First-principles data

Within HSE06, with r²SCAN's spin-orbit correction, tetragonal Ba$_{3}$In$_{2}$O$_{6}$ in #139 is found to have a calculated band gap E$_{g}$ in the photovoltaic cell of 2.10 eV. Experiment gives it a band gap of 2.8 eV (tetragonal, powder). triclinic RuSi$_{4}$P$_{4}$ in #1 was studied in HSE06, with r²SCAN's spin-orbit correction, where its calculated band gap E$_{g}$ in the photovoltaic cell equals 2.21 eV. Experimentally, it has a band gap of 1.9 eV (powder, diffuse reflectance). Within HSE06, with r²SCAN's spin-orbit correction, stannite Cu2ZnSiTe4 in I-42m is found to have a calculated band gap E$_{g}$ in the photovoltaic cell of 0.87 eV. Experiment gives it a band gap of 1.47 eV (stannite, 300 K, direct). Within HSE06, with r²SCAN's spin-orbit correction, half-Heusler TiPdSn is found to have a calculated band gap E$_{g}$ in the photovoltaic cell of 0.71 eV. wurtzite boron nitride was studied in HSE06, without spin-orbit coupling, where its calculated band gap E$_{g}$ in the photovoltaic cell equals 6.53 eV. Experiment gives BN (phase not stated) a band gap of 6.4 eV (300 K, indirect). Within G0W0 from r²SCAN, with r²SCAN's spin-orbit correction, orthorhombic InGaS$_{3}$ in #36 (light: 405, lifetime: 1, gap: G0W0, bands: semilocal) is found to have a calculated band gap E$_{g}$ in the photovoltaic cell of 3.10 eV. As measured, InGaS3 (P61) has a band gap of 2.73 eV (imaging spectroscopic ellipsometry). Within HSE06, with r²SCAN's spin-orbit correction, triclinic InSe$_{3}$ in #1 is found to have a calculated band gap E$_{g}$ in the photovoltaic cell of 1.39 eV. Within HSE06, with r²SCAN's spin-orbit correction, MgHg2Se3 in Imm2 is found to have a calculated band gap E$_{g}$ in the photovoltaic cell of 0.85 eV. Within HSE06, with r²SCAN's spin-orbit correction, monoclinic Ge$_{4}$SiS$_{6}$ in #9 is found to have a calculated band gap E$_{g}$ in the photovoltaic cell of 2.16 eV. Within HSE06, with r²SCAN's spin-orbit correction, orthorhombic Rb$_{2}$MoS$_{4}$ (rubidium tetrathiomolybdate) in #62 is found to have a calculated band gap E$_{g}$ in the photovoltaic cell of 2.29 eV. Within HSE06, with r²SCAN's spin-orbit correction, stannite Cu$_{2}$CdSiTe$_{4}$ in #121 is found to have a calculated band gap E$_{g}$ in the photovoltaic cell of 1.16 eV. Within HSE06, with r²SCAN's spin-orbit correction, orthorhombic Ag$_{2}$GeS$_{3}$ in #36 is found to have a calculated band gap E$_{g}$ in the photovoltaic cell of 1.63 eV. Experiment gives it a band gap of 1.98 eV (optical absorption edge). Within G0W0 from r²SCAN, with r²SCAN's spin-orbit correction, trigonal Sr$_{5}$Bi$_{2}$Te$_{2}$S$_{6}$ in #164 (light: sun, lifetime: 1, gap: G0W0, bands: semilocal) is found to have a calculated band gap E$_{g}$ in the photovoltaic cell of 0.92 eV. orthorhombic Sc$_{2}$Se$_{3}$ (scandium(III) selenide) in #70 was studied in HSE06, with r²SCAN's spin-orbit correction, where its calculated band gap E$_{g}$ in the photovoltaic cell equals 1.31 eV. In experiments on Sc2Se3 (Fddd), the band gap is 2.13 eV. tetragonal ordered Mg$_{0.4}$Cd$_{0.6}$Te$_{0.2}$S$_{0.8}$ in #119 was studied in HSE06, with r²SCAN's spin-orbit correction, where its calculated band gap E$_{g}$ in the photovoltaic cell equals 1.65 eV. monoclinic YAs$_{3}$Te$_{6}$ in #11 was studied in HSE06, with r²SCAN's spin-orbit correction, where its calculated band gap E$_{g}$ in the photovoltaic cell equals 0.42 eV. orthorhombic Bi$_{2}$CdO$_{5}$ in #61 was studied in HSE06, with r²SCAN's spin-orbit correction, where its calculated band gap E$_{g}$ in the photovoltaic cell equals 1.45 eV. orthorhombic KCu$_{2}$NbS$_{4}$ in #40 was studied in HSE06, with r²SCAN's spin-orbit correction, where its calculated band gap E$_{g}$ in the photovoltaic cell equals 2.68 eV. Within HSE06, without spin-orbit coupling, red zinc diphosphide is found to have a calculated band gap E$_{g}$ in the photovoltaic cell of 2.19 eV. As measured, it has a band gap of 2.1 eV (single crystal, indirect gap). Within HSE06, with r²SCAN's spin-orbit correction, BeGeAs2 in I-42d is found to have a calculated band gap E$_{g}$ in the photovoltaic cell of 1.18 eV. TlYTe4 in P4/nbm (light: 638, lifetime: 1, gap: G0W0, bands: semilocal) was studied in G0W0 from r²SCAN, with r²SCAN's spin-orbit correction, where its calculated band gap E$_{g}$ in the photovoltaic cell equals 0.66 eV. Within HSE06, with r²SCAN's spin-orbit correction, BiSbSe3 in Pnma is found to have a calculated band gap E$_{g}$ in the photovoltaic cell of 0.90 eV. monoclinic As$_{2}$TeS$_{2}$ in #5 was studied in HSE06, with r²SCAN's spin-orbit correction, where its calculated band gap E$_{g}$ in the photovoltaic cell equals 1.59 eV. Within HSE06, with r²SCAN's spin-orbit correction, monoclinic ordered AgIn$_{0.5}$Ga$_{0.5}$TeSe in #5 is found to have a calculated band gap E$_{g}$ in the photovoltaic cell of 1.01 eV. Within HSE06, with r²SCAN's spin-orbit correction, tetragonal YZnAsO in #129 is found to have a calculated band gap E$_{g}$ in the photovoltaic cell of 1.72 eV. When it is measured, the band gap is 1.9 eV (optical). monoclinic Sb$_{2}$TeSe$_{2}$ in #12 was studied in HSE06, with r²SCAN's spin-orbit correction, where its calculated band gap E$_{g}$ in the photovoltaic cell equals 0.57 eV. monoclinic RhSbAs in #14 (light: sun, lifetime: 1, gap: HSE06, bands: semilocal, shift: 0.16) was studied in HSE06, with r²SCAN's spin-orbit correction and a shift set by hand (remark: with an input set by hand), where its calculated band gap E$_{g}$ in the photovoltaic cell equals 0.71 eV. Experiment gives it a band gap of 0.4 eV (ceramic, 300 to 500 K, approximate thermal gap, sintered sample, resistivity vs temperature). orthorhombic PbZrS$_{3}$ in #62 was studied in HSE06, with r²SCAN's spin-orbit correction, where its calculated band gap E$_{g}$ in the photovoltaic cell equals 1.66 eV.